Simulation summary

DFT-PBEsol predicts that Ti2SiO (Cmmm) has a formation energy of -1.32 eV/atom.

DFT-PBEsol predicts that tetragonal Sr₂HfSnO₆ (I4/m) has a frequency of the lowest Γ-point optical mode (negative values denote imaginary frequencies) of -77.98 cm^-1.

PBE0@PBE gives monoclinic Al₁₂Sb₃PAs₈ (Cm) a calculated band-gap energy of 2.62 eV.

DFT-PBEsol predicts that tetragonal FeCo₃PtNi₃ (P4̄m2) has a net magnetization of 1.24 μ_B/atom.

DFT-PBEsol gives trigonal Sn₃C₂Ge (P3m1) (-3.6% biaxial strain in the (0001) plane) a lattice strain perpendicular to the (0001) planes of 6.036 %.

DFT (LDA) predicts that orthorhombic NbV₂WSi₈ (Pmmm) (at 8 GPa) has a calculated band-gap energy of 0.00 eV.

hybrid DFT (HSE06) gives MoAsF (R3m) (+0.75% uniaxial strain along [1-100]) a calculated band-gap energy of 1.84 eV.

MS2 predicts that cubic Si₄Ge₃C (P4̄3m) (-1% uniaxial strain along [111]) (remark: doubtful: it includes the strain energy of another functional's geometry) has an E(ε) − E(0) of -0.921 meV atom⁻¹.

MACE-MPA-0 (machine-learned potential) predicts that tetragonal ScPb₂SbO₆ (P4/mmm) (-3% uniaxial strain along [110], other dimensions held) has an E(ε) − E(0) of 11.09 meV atom⁻¹ and a uniaxial stress (tension positive) of -9.033 GPa.

PBE+D3(BJ) predicts that Sr2CuO2Br2 (I4/mmm) (-2.4% biaxial strain in the (100) plane) has a unit-cell edge length c of 16.63 Å, a crystal density of 5.417 g/cm3, a mean nearest-neighbor separation of 2.450 Å, a distance from strontium to the closest atom in its first coordination shell of 2.573 Å, a longest Sr bond length in the first coordination shell of 2.636 Å and a lattice strain perpendicular to the (100) planes of 1.711 %. In the lab, unstrained Sr2CuO2Br2 (I4/mmm) shows a = 3.991, c = 17.136 Å (diffraction).

DFT-PBEsol gives a sheet of BiSbTe3 (+0.5% biaxial strain in its plane) (remark: without LO-TO splitting) a highest phonon wavenumber at q = 0 (without LO–TO splitting) of 169 cm^-1.

DFT (LDA) gives rhombohedral MnZnO₃ (R32) a net magnetization of 0.00 μ_B/atom.

PET-OMat-S (machine-learned potential) predicts that a 2D sheet of Ga₂TeSe (+0.5% biaxial strain in its plane) has an E(ε) − E(0) of 0.413 meV atom⁻¹ and an average in-plane stress σ2D (+ tensile, − compressive) of 0.381 N/m.

MACE-MPA-0+D3(BJ) (machine-learned potential) predicts that a 2D sheet of HfPtSSe₃ (+3% biaxial strain in its plane) has an E(ε) − E(0) of 17.12 meV atom⁻¹ and an average in-plane stress σ2D (+ tensile, − compressive) of 2.288 N/m.

Stillinger-Weber (force field) gives ZnCd3S3Se (P1) (P1 order with 42% unlike pairs) a mean atomic volume of 24.2 Å³ per atom.

WC predicts that monoclinic AlNbBi₂Cl₂ (P2/m) has a DOS near EF (about ±0.2 eV) of 0.639 states/eV per atom.

DFT-PBEsol gives tetragonal BaSrF₄ (P4/nmm) (+1% biaxial strain in the (001) plane) a unit-cell edge length a of 4.238 Å, a unit-cell edge length c of 11.88 Å, a crystal density of 4.686 g/cm3, a mean nearest-neighbor separation of 2.573 Å, a distance from strontium to the closest atom in its first coordination shell of 2.539 Å and a longest Sr bond length in the first coordination shell of 2.544 Å.

revTPSS predicts that trigonal SiSn (P3̄m1) has a DOS near EF (about ±0.2 eV) of 0.295 states/eV per atom.

PET-OMat-S (machine-learned potential) predicts that CaCu5-type LaNi₅ has a formation energy of -0.28 eV/atom. When it is measured, the formation enthalpy is -159 kJ/mol (298 K, aluminium solution calorimetry).

DFT-PBE predicts that GeSiO4 (Cmmm) has a mean atomic volume of 8.9 Å³ per atom.

DFT-PBE predicts that tetragonal Ba₂SrHf₃O₉ (P4/mmm) (on the lattice of Ba2CaHf3O9) has a mean nearest-neighbor separation of 2.248 Å and an average distance from the Sr site to its 12 nearest neighbors of 2.916 Å.

GW (G₀W₀@PBE) gives trigonal SrAs₂O₆ (P3̄1m) (at 8 GPa) a calculated direct gap Eg,dir of 7.002 eV.

PBE0 gives monoclinic SnSiGe₂ (Cm) (+2% biaxial strain in the (001) plane, other dimensions held) a calculated band-gap energy of 1.15 eV.

PET-OMat-S (machine-learned potential) predicts that Fe3CoB4 (C2221) has a mean atomic volume of 7.9 Å³ per atom.